Computed values

crystal & space group & system & method & remark & result & observed \\
\hline
ordered CuGa0.5Al0.5O2 & P-3m1, No. 164 & - & MACE-MPA-0+D3(BJ) (machine-learned potential) & without LO-TO splitting & maximum zone-center phonon frequency (no LO-TO splitting) 748 cm^-1 & - \\
WMoSe4 & P-6m2 & - & PBEsol & - & calculated smallest direct gap 1.359 eV & WMoSe4 (alloy, P63/mmc): smallest direct gap 1.6 eV (80 K, reflectance) \\
WMoN2 & P3m1 & +0.75% biaxial strain in the (11-20) plane & PBEsol & - & D(E) averaged from about 0.2 eV below to about 0.2 eV above EF 0.685 states/eV per atom & - \\
Ge2S8SiZr & Immm, No. 71 & - & PBEsol & - & D(E) averaged from about 0.4 eV below to about 0.4 eV above EF 0.323 states/eV per atom & - \\
NaCl-type SSr & - & at 6 GPa & LDA & - & electron band mass 0.38 m_0 & - \\
α-quartz O2Si & P3221, No. 154 & +2.4% biaxial strain in the (0001) plane, other dimensions held & PBE & without LO-TO splitting & maximum zone-center phonon frequency (no LO-TO splitting) 1147 cm^-1 & unstrained O2Si (P3221): highest zone-centre phonon 1157 cm⁻¹ (1.5 K, infrared reflectivity fit) \\
LiBiO3 & R-3c & at 4 GPa & PBEsol & - & length of lattice vector a 5.345 Å; unit-cell edge length c 14.03 Å; density 7.576 g/cc; average distance from each atom to its closest neighbor 1.919 Å; shortest Bi–neighbor distance in the first coordination shell 2.094 Å; longest Bi–X distance (X = first-shell neighbor) 2.094 Å & - \\
α-B6O & - & +1.6% uniaxial strain along [1-100] & HSE06@PBE & - & calculated smallest direct gap 2.792 eV & - \\
AlMo & Cmmm, No. 65 & - & MACE-MPA-0 (machine-learned potential) & without LO-TO splitting & maximum zone-center phonon frequency (no LO-TO splitting) 280 cm^-1 & - \\
O2Ti & P3221, No. 154 & +0.8% biaxial strain in the (0001) plane & PBE0 & - & calculated band gap Eg 5.60 eV & unstrained O2Ti (anatase, I41/amd): band gap 3.2 eV (bulk) \\
O6Pb2RuSn & P4/mmm, No. 123 & - & PBEsol & - & spin polarisation near the Fermi level 10.79 % & - \\
Te2Ti & - & 2D form & PBE & without LO-TO splitting & maximum zone-center phonon frequency (no LO-TO splitting) 262 cm^-1 & - \\
IrCuAl2 & P3m1 & on the lattice of NiCuAl2 & PBEsol & - & ab-plane ρ × λ 8.794 10⁻¹⁶ Ω m²; out-of-plane (c-axis) ρλ product 8.831 10⁻¹⁶ Ω m² & - \\
Co2FePd2 & R3m, No. 160 & - & PET-OMat-S (machine-learned potential) & - & elastic tensor component C44 12.95 GPa; polycrystalline Poisson's ratio ν (Hill average) 0.426; vL (polycrystal) 4.630 km s⁻¹; S-wave velocity of the polycrystalline material 1.666 km s⁻¹; Debye characteristic temperature from elastic data 239.4 K & - \\
BiCs3 & Fm-3m, No. 225 & on the lattice of Cs3Sb & LDA & - & orientationally averaged effective hole mass (harmonic average) 0.500 m_0 & - \\
YZn2 & Fd-3m, No. 227 & - & PBEsol & - & D(E) averaged from about 0.2 eV below to about 0.2 eV above EF 0.701 states/eV per atom; arithmetic mean of the Voigt and Reuss shear moduli 42.20 GPa; polycrystalline Young's modulus (Hill) 107.2 GPa; elastic tensor component C11 125.7 GPa; elastic tensor component C12 53.78 GPa; elastic tensor component C44 46.96 GPa & - \\
RbAgF3 & I4/mcm & - & PBEsol & - & D(E) averaged from about 0.2 eV below to about 0.2 eV above EF 0.223 states/eV per atom & - \\
NbO6Sr2Zr & I4/m, No. 87 & - & MACE-MPA-0 (machine-learned potential) & - & ΔHf -3.14 eV per atom & - \\
ZrC & P63mc & - & PBEsol & - & atomic volume 16.0 A^3/atom & ZrC (Fm-3m): volume 12.98 Å³/atom (298 K, diffraction) \\
ITl & - & 2D form, +3% biaxial strain in its plane & LDA & - & ionization energy 5.44 eV & - \\
B2CoNi3 & Fmm2, No. 42 & +0.75% biaxial strain in the (001) plane & PBE & - & D(E) averaged from about 0.2 eV below to about 0.2 eV above EF 0.717 states/eV per atom; spin polarisation near the Fermi level -15.74 %; largest on-site spin moment 0.744 Bohr magnetons; strain energy 1.264 meV per atom; avg. in-plane stress (+ = tension) 3.254 GPa & - \\
MoReS7SeV2 & - & 2D form & PBEsol & doubtful & conduction band minimum below the vacuum level 5.29 eV & - \\
Al6AsN3P2 & P3m1, No. 156 & - & MACE-MPA-0 (machine-learned potential) & - & wavenumber of the lowest-lying optical phonon at the Brillouin zone centre (negative if imaginary) 59.91 cm^-1 & - \\
CsCl-type CaPd & Pm-3m, No. 221 & - & PBEsol & - & ΔHf -0.61 eV per atom & - \\
CrTiNbN3 & P-3m1 & P-3m1 order with 33% unlike pairs & WC & - & D(E) averaged from about 0.4 eV below to about 0.4 eV above EF 0.440 states/eV per atom; spin polarisation near the Fermi level 1.92 %; largest on-site spin moment 2.153 Bohr magnetons & - \\
MnNiRhSn & F-43m, No. 216 & +3% biaxial strain in the (111) plane, other dimensions held & PBEsol & - & average distance from each atom to its closest neighbor 2.633 Å; shortest Ni–neighbor distance in the first coordination shell 2.618 Å; longest Ni–X distance (X = first-shell neighbor) 2.727 Å & - \\
CoSnS3 & R3c & spins ferromagnetic & PBEsol & doubtful & D(E) averaged from about 0.2 eV below to about 0.2 eV above EF 0.327 states/eV per atom; spin polarisation near the Fermi level 7.67 % & - \\
B1 PbTe & - & - & PBE0 & - & calculated smallest direct gap 1.701 eV & smallest direct gap 0.32 eV (rocksalt, 300 K) \\
MoSi8Ti3 & C222, No. 21 & +0.5% biaxial strain in the (001) plane & PBEsol & - & length of lattice vector a 4.745 Å; lattice parameter b 8.199 Å; unit-cell edge length c 8.474 Å; density 4.677 g/cc; average distance from each atom to its closest neighbor 2.508 Å; shortest Si–neighbor distance in the first coordination shell 2.494 Å & - \\
Hg3Mg3S5Se & P3m1, No. 156 & - & PET-OMat-S (machine-learned potential) & - & wavenumber of the lowest-lying optical phonon at the Brillouin zone centre (negative if imaginary) 19.57 cm^-1 & - \\
zincblende InP & - & -1% biaxial strain in the (001) plane & LDA & - & calculated smallest direct gap 0.522 eV & unstrained InP (F-43m): band gap 1.41 eV \\
H6Na3O7Ta & R3, No. 146 & +0.8% biaxial strain in the (0001) plane & PET-MAD-S 1.6+D3(BJ) (machine-learned potential) & - & strain energy 0.315 meV per atom; avg. in-plane stress (+ = tension) 0.651 GPa & - \\